Computed values

orthorhombic Ta$_4$Ti$_2$ZrHfGe$_4$ [Amm2], external pressure of 4 GPa / HSE / cell volume per atom: 17.3 A^3/atom
hexagonal AgBaSb [P6$_3$/mmc] / PET-OMAD-S (machine-learned potential) / cell volume per atom: 30.5 A^3/atom; vs measured: volume 30.99 Å³/atom (diffraction)